Simulation summary

When the Ti-Pt-Cu compound TiPtCu4 in F-43m (+3% shear strain between [110] and [001]) is calculated with DFT-HSE06, the theoretical VBM–CBM gap is 0.00 eV.
We ran DFT-HSE06 on TiSi3O8 in P2/m and found that its theoretical VBM–CBM gap is 2.81 eV.
When InGaTe2I2 in P1 is calculated with HSE06+D3(BJ), the theoretical VBM–CBM gap is 1.61 eV.
We ran HISS on the Sc-Co-Ni compound Sc5Co4Ni in P4/mmm and found that its theoretical VBM–CBM gap is 0.00 eV.
When the Hf-Au-In-Ga compound Hf4Au4In3Ga in P-43m is calculated with HSE12, the theoretical VBM–CBM gap is 0.75 eV.
When RuAgZnSn in F-43m is calculated with HSEsol, the theoretical VBM–CBM gap is 0.00 eV.
When HfMo2O8 in P-3m1 (-1.2% biaxial strain in the (0001) plane) is calculated with DD-RSH-CAM, the theoretical VBM–CBM gap is 6.56 eV.
We ran rVV10 on Al3GaSe2S2 in Pm and found that its theoretical VBM–CBM gap is 1.19 eV.
We ran DFT (LDA) on the francium osmium fluoride FrOsF6 in R-3m (+2% biaxial strain in the (10-10) plane) and found that its theoretical VBM–CBM gap is 0.97 eV.
We ran DD-r2SCANH on the hafnium titanium oxide HfTiO6 in Pm and found that its theoretical VBM–CBM gap is 4.80 eV.
When the hafnium vanadium aluminum carbide HfV3Al2C2 in P3m1 is calculated with DFT-HSE06, the theoretical VBM–CBM gap is 0.00 eV.
We ran DFT-PBEsol on Zn3CoN in P4/mmm (+2% uniaxial strain along [001], other dimensions held) and found that its theoretical VBM–CBM gap is 0.00 eV.
We ran M11 on AlAs in P42/mnm (-3.6% uniaxial strain along [110], other dimensions held) and found that its theoretical VBM–CBM gap is 6.03 eV. Experimentally, unstrained AlAs (phase not stated) has a band gap of 2.23 eV (4 K, indirect).
When elpasolite Cs2LiYCl6 in Fm-3m is calculated with DD-r2SCANH, the theoretical VBM–CBM gap is 8.22 eV. In the lab, it shows a band gap of 7.5 eV (estimate from optical spectroscopy).
We ran B1WC on Cu2Ga2Se3S in C2 (at 4 GPa) and found that its theoretical VBM–CBM gap is 1.75 eV. Measurements on CuGaS0.5Se1.5 (alloy, I-42d) at ambient pressure find a band gap of 1.87 eV (experimental value quoted from Samanta).
When the Co-Pd-Pt compound Co2PdPt5 in I4/mmm (-1.2% uniaxial strain along [001]) is calculated with LDA (VWN), the theoretical VBM–CBM gap is 0.00 eV.
We ran optB88-vdW on Ge3Si2 in R-3m (+4.5% biaxial strain in the (0001) plane) and found that its theoretical VBM–CBM gap is 0.00 eV. In experiments on Si0.4Ge0.6 (alloy, amorphous), the optical gap is 1.41 eV (film, hydrogenated alloy).
We ran evGW0@r2SCAN on zinc-blende ZnS in F-43m and found that its theoretical VBM–CBM gap is 3.76 eV. When it is measured, the band gap is 3.6 eV (β, 0 K).
When RuPt4 in I4/m is calculated with DFT-PBEsol, the theoretical VBM–CBM gap is 0.00 eV.
We ran HSE12s+SOC on AgIr7 in P4/mmm (-1% biaxial strain in the (110) plane) and found that its theoretical VBM–CBM gap is 0.00 eV.
We ran DFT-HSE06 on HgZn3SeTe3 in R3m and found that its theoretical VBM–CBM gap is 0.72 eV.
We ran DFT-PBEsol on the Hf-Ti-Pd compound HfTiPd in P4/nmm and found that its theoretical VBM–CBM gap is 0.00 eV.
We ran DFT-HSE06 on AgSi in P21/m and found that its theoretical VBM–CBM gap is 0.00 eV.
When BaSrPb4As4 in P2/m is calculated with HSEsol (remark: doubtful: the gap is so narrow that the bands may be crossed or inverted), the theoretical VBM–CBM gap is 0.07 eV.